Calculated properties

| crystal | space group | system | method | remark | formation energy [eV per atom] | measured |
|---|---|---|---|---|---|---|
| Co7Au2 | P-31m, No. 162 | - | vdW-DF-cx | doubtful: it includes the strain energy of another functional's geometry | 0.22 | - |
| HfRh4In2Si | P4/mmm | - | GGA-PBEsol | - | -0.61 | - |
| FeRhIr4 | Amm2, No. 38 | - | PET-OMat-S (machine-learned potential) | - | -0.02 | - |
| C2N4O4Se3 | C2/c | - | LDA | doubtful: it includes the strain energy of another functional's geometry | 0.13 | - |
| Mg4ZnSe2Te3 | Cm, No. 8 | - | PET-MAD-S 1.6 (machine-learned potential) | - | -1.09 | - |
| LaIr2Sn2 | I4/mmm, No. 139 | - | HSE | - | -0.66 | - |
| MgLi2SiS2Se2 | Pm, No. 6 | Pm ordering, 58% unlike pairs | r²SCAN | doubtful: it includes the strain energy of another functional's geometry | -1.24 | - |
| Ir2CoNiAl4 | P4mm, No. 99 | - | rVV10 | doubtful: it includes the strain energy of another functional's geometry | -0.76 | - |
| ScPd6Te | P4/mmm, No. 123 | - | PET-OMat-S (machine-learned potential) | - | -0.53 | - |
| LuIn3C3 | P63/mmc | - | GGA-PBEsol | - | 0.49 | - |
| yttrium monosilicate | Pnma, No. 62 | - | GGA-PBEsol | - | -3.39 | Y2SiO5 (C2/c): formation enthalpy = -2868 kJ/mol, or -3.716 eV/atom (high-temperature drop solution calorimetry) |
| Mn4GaIn | Cmmm, No. 65 | - | r²SCAN | doubtful: a missing or small moment may come from starting with too little spin, or none | 0.42 | - |
| LuSc3C3 | Cc | - | r²SCAN+SOC | doubtful: it includes the strain energy of another functional's geometry | -0.67 | - |
| Ta2Co3Ir | R-3m, No. 166 | - | PET-OMat-S (machine-learned potential) | - | -0.30 | - |
| IrCu2Al4 | Cmmm, No. 65 | - | r²SCAN | - | -0.53 | - |
| LiBaOH | P4/nmm, No. 129 | - | GGA-PBEsol | - | -1.59 | - |
| Ca4AsS2Cl | I4/mmm | - | GGA-PBEsol | - | -1.94 | - |
| cobalt phosphosulphide | Pca21, No. 29 | - | HSE | - | -0.61 | - |
| Ni5Ag2Sb | I4/mmm, No. 139 | - | HSE | - | 0.07 | - |
| HfPd4Sn3 | R-3m, No. 166 | - | LAK | - | -0.36 | - |
| Ba2SrMgTe4 | P2/m | - | HSE | - | -1.68 | - |
| Pt3Ag5 | R-3m, No. 166 | - | r²SCAN+rVV10 | doubtful: it includes the strain energy of another functional's geometry | -0.04 | - |
| Cd5Sn3 | P4/mmm, No. 123 | - | HSE | doubtful: it relaxed to a cell whose proportions differ from the given one's by over 8% | 0.09 | - |
| CoRhAs2 | P-3m1, No. 164 | - | RPA@r²SCAN | - | -0.31 | - |